crystal, space group, system, functional, result, experiment
Ga₄P₂AsSb, R3m, using the In₄P₂AsSb cell parameters, GGA-PBE, second-order elastic constant C44 24.58 GPa; Poisson's ratio from the Hill-averaged bulk and shear moduli 0.000; isotropic aggregate VP 3.576 km/s; S-wave velocity of the polycrystalline material 2.529 km/s; θD^el 263.8 K, -
SrGeS₃, R32, -, MACE-MPA-0 (machine-learned potential), second-order elastic constant C44 16.19 GPa, -
face-centered cubic Pt, -, -, GGA-PBEsol, second-order elastic constant C44 80.79 GPa; Poisson's ratio from the Hill-averaged bulk and shear moduli 0.391; isotropic aggregate VP 4.204 km/s; S-wave velocity of the polycrystalline material 1.776 km/s; θD^el 242.4 K, "C44 = 76.5 GPa (single crystal, 300 K), Poisson's ratio = 0.38 (fcc, commercial purity), longitudinal speed of sound = 3.96 km/s (298 K), transverse speed of sound = 1730 m/s, or 1.73 km/s (293 K), Debye temperature = 225 K (fcc, 298 K)"
Mo₃Ti, R3̄m, -, EAM (force field), second-order elastic constant C44 98.61 GPa; Poisson's ratio from the Hill-averaged bulk and shear moduli 0.295; isotropic aggregate VP 6.324 km/s; S-wave velocity of the polycrystalline material 3.412 km/s; θD^el 450.0 K, -
rock-salt LaTe, Fm-3m, -, GGA-PBE, second-order elastic constant C44 8.43 GPa, -
WNb₆C₂P₅, P3m1, -, PET-OMAD-S (machine-learned potential), second-order elastic constant C44 152.6 GPa, -
PtSe, P4₂/mmc, -, PET-OMat-S (machine-learned potential), second-order elastic constant C44 24.60 GPa; Poisson's ratio from the Hill-averaged bulk and shear moduli 0.382; isotropic aggregate VP 3.683 km/s; S-wave velocity of the polycrystalline material 1.607 km/s; θD^el 192.2 K, -
Nb₄TiC₂N₃, R3m, -, PET-MAD-S 1.6 (machine-learned potential), second-order elastic constant C44 150.8 GPa, -